With PET-MAD-S 1.6 (machine-learned potential), we obtain for tetragonal B<sub>3</sub>N<sub>2</sub>P (space group I-4m2) (at 6 gigapascals) a volume per atom of 7.4 Å³ per atom.

With r2SCAN meta-GGA, we obtain for rhombohedral Li<sub>4</sub>AgBr<sub>5</sub> (space group R3m) a volume per atom of 26.1 Å³ per atom.

Calculations on Sr3Ag2Mg2P4 (space group P-3m1) (-1% biaxial strain in the (10-10) plane) with r2SCAN meta-GGA yield a volume per atom of 23.0 Å³ per atom.

With HSE06 hybrid DFT, we obtain for hexagonal diamond Si (space group P63/mmc) a volume per atom of 20.1 Å³ per atom. Measurements on Si (Fd-3m) find a volume of 20.02 Å³/atom (298 K, diffraction).

With HSE12s, we obtain for cubic Cs<sub>2</sub>LiAlCl<sub>6</sub> (space group Fm-3m) (at 1 gigapascals) a volume per atom of 24.8 Å³ per atom.

With DFT-LDA, we obtain for trigonal AuMgBi (space group P3m1) a volume per atom of 22.7 Å³ per atom.

Calculations on tetragonal Pt<sub>2</sub>Cu<sub>2</sub>InSn (space group I4mm) with HSE06 hybrid DFT yield a volume per atom of 16.8 Å³ per atom.

With HSEsol, we obtain for tetragonal HfIn<sub>2</sub> (space group P4/mmm) a volume per atom of 22.8 Å³ per atom.

Calculations on tetragonal Sr<sub>2</sub>Si<sub>3</sub>Al<sub>5</sub> (space group P-4m2) with DFT (PBEsol) yield a volume per atom of 20.7 Å³ per atom.

With OFR2, we obtain for trigonal In<sub>7</sub>Sn<sub>2</sub> (space group P-31m) ((11-20) in-plane biaxial strain of +1.6%) a volume per atom of 26.3 Å³ per atom.

Calculations on trigonal Ti<sub>2</sub>SiO<sub>6</sub> (space group P-31m) with DFT (PBEsol) yield a volume per atom of 9.2 Å³ per atom.

Calculations on tetragonal NbAs (space group I4<sub>1</sub>md) ((110) in-plane biaxial strain of -2%) with HISS yield a volume per atom of 16.5 Å³ per atom. In experiments on unstrained NbAs (I41md), the volume is 17.39 Å³/atom (diffraction).